First-principles data

| Formula | Symmetry | System | Theory | Remark | Result | expt. |
|---|---|---|---|---|---|---|
| HfTi2Pt9 | P-3m1 | - | r2SCAN | - | computed band gap 0.00 eV | - |
| YRuIrGa2 | I-4m2 | - | r2SCAN | - | average DOS within approximately ±0.2 eV of the Fermi level 0.313 states/eV per atom; Drude plasma energy ħω_p averaged over directions 2.333 eV; ab-plane unscreened plasma frequency 2.530 eV; free-carrier plasma energy in the c direction 1.878 eV; ⟨ρλ⟩ (orientational average) 37.71 10⁻¹⁶ Ω m²; ρ0λ within the basal plane 31.57 10⁻¹⁶ Ω m² | - |
| KAgZrF6 | P312 | at 10 gigapascals | PBEsol | - | computed band gap 2.93 eV | - |
| Mg2NbN3 | Cmcm | - | r2SCAN | - | crystal density 4.148 g/cm³; mean nearest-neighbour (NN) spacing 2.008 Å; lattice parameter along the a axis 10.58 Å; unit-cell parameter b 6.388 Å; lattice constant c 4.347 Å; average bond length from Nb to its 4 closest atoms 2.018 Å | - |
| Ba2AuBi | Fm-3m | - | r2SCAN | - | E_f -1.04 eV/atom | - |
| rutile molybdenum dioxide | P4_2/mnm | - | HSE06 | without LO-TO splitting | highest optical phonon frequency at Γ 592 cm^-1 | MoO2 (monoclinic, P21/c): highest zone-centre phonon 740 cm⁻¹ (film, Raman spectroscopy) |
| CdAlAsTe | R3m | - | HSE06 | - | computed band gap 1.08 eV | - |
| Co4Sb3AsS4 | P1 | - | optB88-vdW+U | - | computed band gap 0.68 eV | - |
| VGe2 (vanadium digermanide) | Fddd | - | HSE06 | - | average DOS within approximately ±0.2 eV of the Fermi level 0.355 states/eV per atom | - |
| Hf2NbZn | P4/mmm | - | LDA | - | average DOS within approximately ±0.2 eV of the Fermi level 1.031 states/eV per atom; ⟨vF⟩ 3.681 10⁵ m/s | - |
| MgAu2F8 | C2/m | - | LDA | doubtful | orientationally averaged effective hole mass (harmonic average) 5.825 m0 | - |
| InGaS2 | R3m | +1% uniaxial strain along [0001] | HSE06+D3(BJ) | without LO-TO splitting | highest optical phonon frequency at Γ 350 cm^-1 | - |